Simulation summary

Within PBEsol, Zn2SnGeAs4 in I-4, tetragonal is found to have a cell volume per atom of 24 A^3/atom. Cu2Bi2HfO4S2 in Fmmm, orthorhombic was studied in SevenNet-l3i5 (machine-learned potential), where its cell volume per atom equals 15 A^3/atom. ScIn2N3 in Immm, orthorhombic was studied in r2SCAN, where its cell volume per atom equals 12 A^3/atom. Within PBEsol, Cd2OSe in I-42d, tetragonal is found to have a cell volume per atom of 21 A^3/atom. Within r2SCAN+D3(BJ), Ba2Au2Sn in Immm, orthorhombic is found to have a cell volume per atom of 30 A^3/atom. Within PBEsol, TiTaNbRh in P4mm, tetragonal is found to have a cell volume per atom of 16 A^3/atom. Within PBEsol, RbLiSnCl6 in P312, trigonal is found to have a cell volume per atom of 30 A^3/atom. LaSn in P21/m, monoclinic was studied in r2SCAN, where its cell volume per atom equals 32 A^3/atom. V2CoNiSi2 in R-3m, rhombohedral was studied in PBEsol, where its cell volume per atom equals 13 A^3/atom. CaAu2GeS2Se2 in C2 was studied in PET-MAD-S 1.6 (machine-learned potential), where its cell volume per atom equals 26 A^3/atom. Within r2SCAN+rVV10, Cs2ScAgF6 in Fm-3m is found to have a cell volume per atom of 18 A^3/atom. Within PET-OMat-S+D3(BJ) (machine-learned potential), ZrSiS4 in P2/m is found to have a cell volume per atom of 20 A^3/atom. When BaCuBi (P63/mmc) is measured, the volume is 30.43 Å³/atom (diffraction). BaCuBi in I41md, tetragonal was studied in PBEsol, where its cell volume per atom equals 30 A^3/atom. ZrPt6Cu in P4/mmm was studied in PBEsol, where its cell volume per atom equals 15 A^3/atom. Within BEEF-vdW, CuAl2AsSe2 in F222, orthorhombic is found to have a cell volume per atom of 23 A^3/atom. Within HSE06, SnC6Si in I-4 is found to have a cell volume per atom of 9 A^3/atom. TaVCuPtPd12 in Immm was studied in PBEsol, where its cell volume per atom equals 14 A^3/atom. Within r2SCAN, cobalt phosphosulfide in Pca21, orthorhombic is found to have a cell volume per atom of 13 A^3/atom. CrIr6Pd in P4/mmm, tetragonal was studied in PET-OMat-S (machine-learned potential), where its cell volume per atom equals 14 A^3/atom. Ca3TaN3 in Cmcm, orthorhombic was studied in HSE06, where its cell volume per atom equals 17 A^3/atom. Within r2SCAN, TaTi2W4Cr in C2/m, monoclinic is found to have a cell volume per atom of 16 A^3/atom. FrRbCu2Te2 in Cm, monoclinic was studied in r2SCAN+rVV10, where its cell volume per atom equals 34 A^3/atom. Within r2SCAN, LaGa3Al in I4mm, tetragonal is found to have a cell volume per atom of 21 A^3/atom. Within MACE-MPA-0 (machine-learned potential), Sr3Zr2PbO9 in P-3m1, trigonal is found to have a cell volume per atom of 15 A^3/atom.